formula & symmetry & system & functional & mean atomic volume [Å³ per atom] & experiment \\
\hline
PtO & P42/mmc & - & PET-OMAD-S (machine-learned potential) & 12.7 & volume = 12.34 Å³/atom (diffraction) \\
rhombohedral ordered In0.2Ga0.8P0.4As0.6 & R3m & - & HSE06 & 23.0 & - \\
hexagonal tantalum tetraboride & P6_3/mmc & - & HISS+SOC & 8.6 & - \\
monoclinic ordered AgInSe0.5S1.5 & C2 & biaxial ε∥ = +0.5%, (001) plane & r2SCAN & 25.5 & - \\
tetragonal C1 O1 Zr2 & P4/mmm & - & LDA & 11.9 & - \\
tetragonal Mg1 Sn1 Ti2 & P4/mmm & - & PBEsol & 18.2 & - \\
cubic Au1 In1 Mg1 & F-43m & - & LAK & 23.5 & - \\
hexagonal C2 Ga1 Nb4 P1 & P-6m2 & - & optB88-vdW & 14.2 & - \\
DyVO4 & I41/amd & - & PBEsol & 13.2 & volume = 13.34 Å³/atom (diffraction) \\
monoclinic Ge1 Si1 Ta1 & C2/m & - & SevenNet-l3i5 (machine-learned potential) & 15.4 & - \\
tetragonal Au1 V8 & I4/mmm & biaxial ε∥ = +2%, (001) plane & HSE12 & 13.6 & - \\
BaZnO2 & Cmcm & -0.5% biaxial strain in the (001) plane & PBEsol & 15.2 & unstrained BaZnO2 (P3121): volume = 16.84 Å³/atom (diffraction) \\
MoPt2-type VPt2 & - & - & MEAM (force field) & 14.4 & volume = 14.39 Å³/atom (diffraction) \\
hexagonal Cu1 Pt5 & P-62m & - & PET-OMat-S (machine-learned potential) & 15.2 & - \\
cubic Al6 B1 Ga1 N8 & F-43m & at 3 GPa & r2SCAN & 9.8 & - \\
hexagonal Cs1 Lu1 O2 & P6_3/mmc & - & MACE-MPA-0 (machine-learned potential) & 17.9 & - \\